According to RPBE, Hf2P (space group P-62m) has an enthalpy of formation of -0.88 eV per atom.
At the rev-vdW-DF2 level, In2Al2N3Sb (space group P3m1) shows an enthalpy of formation of -0.54 eV per atom.
According to GFN1-xTB (tight binding), SnSi7 (space group R3m) (under biaxial strain of -1% in the (0001) plane) has a calculated E_gap of 0.00 eV.
At the HSE06@PBE level, LaBiAl2O6 (space group P42/mcm) (+1.5% uniaxial strain along [100]) shows a calculated minimum direct band gap of 4.394 eV.
At the HSE06@PBE level, ZnTe (zinc telluride) (space group P6_3mc) shows a calculated minimum direct band gap of 2.235 eV. In the lab, ZnTe (cubic, F-43m) shows a band gap of 2.25 eV (300 K).
At the HSE06@PBE level, Cd2SeTe (space group P3m1) shows a calculated minimum direct band gap of 0.862 eV.
At the r2SCAN+SOC level, wurtzite cadmium sulphide (space group P6_3mc) shows an elastic modulus C44 of 14.84 GPa, a Poisson's ratio (Voigt–Reuss–Hill average) of 0.372, a speed of sound (longitudinal, polycrystalline) of 4.193 km s⁻¹, an aggregate shear-wave velocity VS of 1.894 km s⁻¹ and a θD from elastic constants of 216.4 K. Experiment gives CdS (P63mc) a C44 of 14.8 GPa (wurtzite), a Poisson's ratio of 0.364 (isotropic average of measured elastic constants), a longitudinal speed of sound of 4.24 km/s (wurtzite), a transverse speed of sound of 1.8 km/s (300 K) and a Debye temperature of 219 K (wurtzite, 0 K).
At the GFN1-xTB (tight binding) level, SiGe (space group Cm) (under uniaxial strain of +0.8% in the [010] direction) shows a harmonic mean of the directional hole effective masses of 0.172 mₑ, an E_strained − E_unstrained of 0.494 meV per atom and a tension-positive uniaxial stress of 0.853 GPa.
According to DFT-PBE, hexagonal diamond Sn (space group P63/mmc) has an average DOS within approximately ±0.2 eV of the Fermi level of 0.045 states/eV per atom, a G_VRH of 21.38 GPa, an aggregate Young's modulus Y (VRH) of 53.15 GPa, an elastic modulus C11 of 65.57 GPa, an elastic modulus C12 of 21.47 GPa and an elastic modulus C13 of 15.25 GPa. Measurements on Sn (body-centred tetragonal, I41/amd) find a Young's modulus of 55 GPa. Measurements on Sn (β, I41/amd) find a shear modulus of 18.4 GPa (293 K).
At the PBE+D3(BJ) level, TaMoSe4 (space group P-6m2) shows an enthalpy of formation of -0.73 eV per atom.
At the EAM (force field) level, NiAg9 (space group P-6m2) (remark: without LO-TO splitting) shows a highest optical phonon frequency at Γ of 215 cm⁻¹.
According to DFT-PBEsol, NbVMoO8 (space group Cm) (under uniaxial strain of -1% in the [001] direction) has a CBM effective mass of 0.99 mₑ.
According to PW91, gamma-TiCu (external pressure of 15 GPa) has an average DOS within approximately ±0.2 eV of the Fermi level of 0.550 states/eV per atom and an average vF of 4.161 10⁵ m/s.
At the DFT-PBEsol level, Mo3P (trimolybdenum phosphide) (space group I-42m) (+1.6% axial strain along [100] at fixed cross-section) shows an average DOS within approximately ±0.4 eV of the Fermi level of 0.702 states/eV per atom, an E_strained − E_unstrained of 4.446 meV per atom and a tension-positive uniaxial stress of 6.120 GPa.
According to DFT-PBE, Sc2GaAlN4 (space group R3m) (external pressure of 6 GPa) has a CBM effective mass of 0.38 mₑ.
According to DFT-PBE, trilayer nickelate La438 (+2% equibiaxial strain in (100), other strain components zero) has an E_strained − E_unstrained of 9.256 meV per atom and an average of the two in-plane principal stresses (tension taken as positive) of 5.331 GPa.
At the DFT (LDA) level, alpha-quartz silicon dioxide shows a volume of 11.4 Å³ per atom. As measured, SiO2 (P3121) has a volume of 12.57 Å³/atom (diffraction).
According to DFT-PBE, Pb4SSe2Te (space group Cm) (remark: doubtful: it includes the strain energy of another functional's geometry) has an enthalpy of formation of -0.49 eV per atom.
At the HSE06@PBE level, SnGe2O6 (space group C222) shows a calculated minimum direct band gap of 4.367 eV.
At the DFT-PBE level, CrB-type yttrium monosilicide (space group Cmcm) (under biaxial strain of -1.2% in the (100) plane) shows a volume of 21.3 Å³ per atom.
At the SCAN level, W2Ta2Se7Te (space group Pm) shows an average DOS within approximately ±0.4 eV of the Fermi level of 0.407 states/eV per atom.
According to MACE-MPA-0 (machine-learned potential), Cs2AuBiI6 (space group P4/mmm) has a G_VRH of 7.04 GPa, an aggregate Young's modulus Y (VRH) of 18.27 GPa, an elastic modulus C11 of 43.51 GPa, an elastic modulus C12 of 10.63 GPa, an elastic modulus C13 of 8.94 GPa and an elastic modulus C33 of 13.32 GPa.
At the DFT (LDA) level, Zn6S3SeTe2 (space group P3m1) (remark: doubtful: it includes the strain energy of another functional's geometry) shows an enthalpy of formation of -0.65 eV per atom.
According to GFN1-xTB (tight binding), AlB5As6 (space group Pm) (under biaxial strain of +1% in the (100) plane) has a calculated E_gap of 0.32 eV.
According to GFN1-xTB (tight binding), NiSi2 (nickel disilicide) (space group Fm-3m) (under biaxial strain of +2% in the (001) plane) has a volume of 15.0 Å³ per atom. When unstrained NiSi2 (Fm-3m) is measured, the volume is 13.17 Å³/atom (diffraction).
At the optB88-vdW level, BeZnS2 (space group P3m1) shows an enthalpy of formation of -1.00 eV per atom.
At the DFT-PBE level, a sheet of BiSbS3 (+1.6% biaxial strain in its plane) shows a calculated minimum direct band gap of 1.461 eV.
At the MACE-MPA-0 (machine-learned potential) level, Be2HfCo (space group Fm-3m) shows an enthalpy of formation of -0.12 eV per atom.
According to DFT-PBE, K3Cl2Br (space group P-3m1) has a volume of 29.9 Å³ per atom.
At the DFT-PBE level, InGaAsSb (space group Cm) (under biaxial strain of +3% in the (010) plane) shows an E_strained − E_unstrained of 15.42 meV per atom and an average of the two in-plane principal stresses (tension taken as positive) of 2.700 GPa.
According to HSE06@PBE, a 2D slab of WSeS (tungsten sulfoselenide) (+2.25% uniaxial strain along the shortest lattice vector) (remark: doubtful) has an electron affinity (EA) of 3.40 eV.
According to PBE0@PBE, α-Cs3Sb2Cl9 (space group P321) has a calculated E_gap of 3.53 eV. Measurements on Cs3Sb2Cl9 (P321) find an optical gap of 2.86 eV (single crystal, 295 K, UV-vis absorption edge).